DFT results

Formula	Space group	observed	Functional	Remark	Formation energy [eV per atom]
rock-salt MgSe	Fm-3m	formation enthalpy -293 kJ/mol (powder, tabulated experimental enthalpy)	RPA@r2SCAN	-	-1.52
TlAlK2Te4	#121	-	HSE06	-	-0.77
SrBi2S4	R-3m	-	r2SCAN+rVV10	-	-1.05
IrSiSe	#14	-	PET-MAD-S 1.6 (machine-learned potential)	-	-0.64
GaLa2Te	#166	-	PBEsol	-	-0.99
Rh2TiHfBa2P4	#21	-	HSE06	-	-1.22
CaAs2	#12	-	r²SCAN	-	-0.76
GaInS3	#11	-	LDA	-	-0.72
HgCd2SeTe2	#156	-	revTPSS	-	-0.31
Ir2Nb3Zr3	#155	-	WC	doubtful: it includes the strain energy of another functional's geometry	-0.43
Ni5Cr	#216	-	rMS-RPBEl	not the ground state	0.18
InAuHf	#129	-	PBEsol	-	-0.35
SrCu2SiAs	I4mm	-	PET-OMAD-S (machine-learned potential)	-	-0.50
NiO	R-3m	formation enthalpy -239.7 kJ/mol (powder, 298 K, experimental value from Kubaschewski's thermochemical tables)	SCAN+rVV10	-	-1.40
ZrTe2S6	#12	-	optB88-vdW	-	-0.60
BiCa4Te2Br	#139	-	PBEsol	-	-1.52
V2ZrC2	#166	-	SevenNet-0 (machine-learned potential)	-	-0.55
Al2NiIr2Zr3Mg	#38	-	PBEsol	-	-0.71
SnZnZr6	#200	-	r2SCAN+D3(BJ)+SOC	-	-0.28
Fe3Ti2P2	#160	-	PBEsol	-	-0.84
InCuTi	#194	-	r²SCAN	-	-0.15
CuMg	#63	-	PBEsol	-	-0.04
GaVO4	Cmcm	-	SCAN+rVV10	-	-2.41
AlIn4As4Sb	#160	-	LDA	doubtful: it includes the strain energy of another functional's geometry	-0.18